First-principles data

[vdW-DF2] ordered Hf0.5Ti0.5N (P3m1): DOS near E_F (about ±0.4 eV) = 0.362 states/eV per atom
[GGA-PBE] Ga2Te3 (Cc): lattice constant a = 7.355 angstrom, cell length b = 12.90 angstrom, unit cell dimension c = 7.326 angstrom, volumetric mass density = 5.273 g/cm^3, average nearest-neighbor distance = 2.638 angstrom, angle between the a and c axes of the conventional cell = 108.8 deg [measured: Ga2Te3 (α, F-43m): density 5.57 g/cm³ (300 K)]
[PET-OMAD-S (machine-learned potential)] HfZrTiN3 (Imm2): Hill-averaged shear modulus G_H = 141.2 GPa, polycrystalline Young's modulus (Hill) = 354.7 GPa, Poisson's ratio (Hill) = 0.256, longitudinal acoustic velocity (polycrystalline average) = 6.858 km s⁻¹, transverse acoustic velocity v_T in polycrystalline form = 3.929 km s⁻¹, Debye temperature from elastic constants = 586.5 K
[GGA-PBEsol] PbMg5TeSSe4 (Cm): formation energy per atom = -0.98 eV atom⁻¹
[GGA-PBE] η-AuSn4 (Ccce): lattice constant a = 6.683 angstrom, cell length b = 11.99 angstrom, unit cell dimension c = 6.564 angstrom, volumetric mass density = 8.487 g/cm^3, average nearest-neighbor distance = 2.909 angstrom, minimum nearest-neighbour distance = 2.909 angstrom [measured: a = 6.547, b = 11.757, c = 6.496 Å (X-ray diffraction, on the paper's own axes); AuSn4 (η, PtSn4 type, Aea2): density 9.2 g/cm³]
[HSEsol] Sb2S3 (R-3m), sheet, 3 layers: electron affinity = 5.14 eV
[GGA-PBEsol] InGa4PSb4 (Cm), (010) surface, 4.3 Å film: average nearest-neighbor distance = 2.509 angstrom, slab thickness d between the centres of the outermost atoms = 3.031 angstrom, minimum nearest-neighbour distance = 2.290 angstrom
[GGA-PBE] MgZnGe2O6 (R3) (remark: doubtful): directional harmonic mean hole mass ⟨1/m_h*⟩⁻¹ = 2.476 m_e
[GGA-PBEsol] ThGa2 (I41/amd), In incorporated on the Ga sublattice (In_Ga), under +1.6% of biaxial strain in the (001) plane, 1 in 20: lattice constant a = 4.278 angstrom, unit cell dimension c = 14.53 angstrom, mean distance between the dopant and its 3 nearest neighbours = 2.543 angstrom, change in cell volume per atom = 0.722 %
[rev-vdW-DF2] FeCl2 (R-3m), two-dimensional crystal, 3 layers: cleavage energy = 0.24 J/m^2
[vdW-DF2] Ti2TaNbSi8 (Cm), neutral missing Si atom (V_Si) (site 3 of 6), 24-atom cell: DOS near E_F (about ±0.4 eV) = 0.307 states/eV per atom
[r²SCAN] D019 Zr3Al: atomic volume = 21.1 Å^3/atom [measured: Zr3Al (Pm-3m): volume 21.18 Å³/atom (diffraction)]
[PW91] TiAl4 (R-3m), (11-20) surface, 8.8 Å film: computed E_g = 0.00 eV
[PBEsol+D3] GaSe, neutral missing Ga atom (V_Ga) in a sheet, 36-atom cell (remark: doubtful): total magnetization of the cell = 0.008 Bohr magnetons, largest atomic spin magnetic moment = 0.000 Bohr magnetons
[r2SCAN+rVV10] ordered Hf0.5Zr0.5S2 (C2/m): computed E_g = 1.22 eV
[r²SCAN] GaAlS3 (C2/m), (001) surface, 13.5 Å film: electron affinity = 4.90 eV